crystal & symmetry & case & theory & remark & highest zone-center phonon frequency [cm-1] & measured \\
\hline
ZrTiO$_{4}$ (zirconium titanate) & Cmmm, No. 65 & under biaxial strain of +1.6% in the (100) plane, other dimensions fixed & GGA-PBEsol & without LO-TO splitting & 751 & unstrained ZrTiO4 (alloy, Pbcn): highest zone-centre phonon = 799 cm⁻¹ (Raman spectroscopy) \\
AgLi$_{5}$AlSn & R3m, No. 160 & - & PET-OMat-S (machine-learned potential) & without LO-TO splitting & 364 & - \\
Ca$_{2}$HgSb & Fm$\bar{3}$m, No. 225 & - & PET-OMat-S (machine-learned potential) & without LO-TO splitting & 148 & - \\
Cd$_{2}$Zn$_{2}$S$_{3}$Se & P3m1, No. 156 & under biaxial strain of +1.5% in the (0001) plane, other dimensions fixed & Stillinger-Weber (force field) & without LO-TO splitting & 431 & - \\
NbSiC2 & P63mc & - & MACE-MPA-0 (machine-learned potential) & without LO-TO splitting & 591 & - \\
Sn$_{2}$GeSi$_{4}$ & R3m, No. 160 & - & SevenNet-0 (machine-learned potential) & without LO-TO splitting & 445 & - \\
TaTe2 & - & sheet & r2SCAN meta-GGA & without LO-TO splitting & 218 & - \\
NbMoIrAg & Pmm2 & - & GGA-PBE & without LO-TO splitting & 240 & - \\
Sn$_{2}$PbSi$_{5}$ & Cm, No. 8 & - & MACE-MPA-0 (machine-learned potential) & without LO-TO splitting & 378 & - \\
alpha-titanium & P6$_{3}$/mmc, No. 194 & +2.4% (0001) biaxial strain & PW91 & without LO-TO splitting & 207 & - \\
Ca$_{2}$RhO$_{4}$ & Cmce, No. 64 & - & MACE-MPA-0 (machine-learned potential) & without LO-TO splitting & 602 & - \\
In$_{3}$GaN$_{4}$ & P3m1, No. 156 & same cell size and shape as In$_{3}$ScN$_{4}$ & DFT-LDA & without LO-TO splitting & 635 & - \\
YSc & P$\bar{6}$m2, No. 187 & +1.2% (0001) biaxial strain & PET-MAD-S 1.6 (machine-learned potential) & without LO-TO splitting & 168 & - \\
TaSbO$_{5}$ & Pm, No. 6 & uniaxial strain ∥ [010]: +3.6% & GGA-PBE & without LO-TO splitting & 856 & - \\
Al4Sb3N & P-43m & - & GGA-PBEsol & without LO-TO splitting & 482 & - \\
RbYTe2 & P63/mmc & - & GGA-PBEsol & without LO-TO splitting & 190 & - \\
CdHgSTe & R3m, No. 160 & +1.5% (0001) biaxial strain & PET-OMAD-S (machine-learned potential) & without LO-TO splitting & 253 & - \\
CoAl$_{3}$ & P4/mmm, No. 123 & ε = +2.4% along [100], all other strain components zero & GGA-PBE & without LO-TO splitting & 295 & - \\
Ru$_{2}$Ag$_{2}$AlAs & P4mm, No. 99 & - & PET-OMAD-S (machine-learned potential) & without LO-TO splitting & 338 & - \\
Li$_{3}$NbO$_{4}$ (lithium orthoniobate) & Pnma, No. 62 & - & PET-OMat-S+D3(BJ) (machine-learned potential) & without LO-TO splitting & 849 & - \\
GeHfO$_{3}$ & Pm$\bar{3}$m, No. 221 & same cell size and shape as GeTiO$_{3}$ & SevenNet-0 (machine-learned potential) & without LO-TO splitting & 891 & - \\
BaSrTi$_{2}$O$_{6}$ (BST50) & Amm2, No. 38 & - & SevenNet-l3i5+D3(BJ) (machine-learned potential) & without LO-TO splitting & 707 & - \\
InAlNSb & P3m1, No. 156 & - & PET-OMat-S (machine-learned potential) & without LO-TO splitting & 642 & - \\
TiVO$_{4}$ & Pnc2, No. 30 & - & MACE-MPA-0 (machine-learned potential) & without LO-TO splitting & 715 & - \\
CoSe & P63/mmc & at 6 GPa & PET-OMat-S (machine-learned potential) & without LO-TO splitting & 252 & - \\
Zn$_{2}$GaSc$_{3}$O$_{8}$ & R$\bar{3}$m, No. 166 & - & GGA-PBEsol & without LO-TO splitting & 638 & - \\
In$_{5}$P$_{3}$As$_{2}$ & I$\bar{4}$m2, No. 119 & - & GGA-PBE & without LO-TO splitting & 306 & - \\
WMoSe$_{4}$ & P$\bar{6}$m2, No. 187 & -0.75% (0001) biaxial strain & PBE+D3(BJ) & without LO-TO splitting & 350 & - \\
CoVO$_{4}$ & Cmmm, No. 65 & - & MACE-MPA-0 (machine-learned potential) & without LO-TO splitting & 620 & - \\
ZrSi$_{3}$CGe$_{3}$ & R3m, No. 160 & - & PET-OMat-S (machine-learned potential) & without LO-TO splitting & 742 & - \\
Si3P4 & I-43d & - & PET-OMAD-S (machine-learned potential) & without LO-TO splitting & 504 & Si3P4 (P-43m): highest zone-centre phonon = 494 cm⁻¹ (nanostructure, infrared absorption) \\
Pb6C5Ge & Cm & - & PET-OMat-S (machine-learned potential) & without LO-TO splitting & 492 & - \\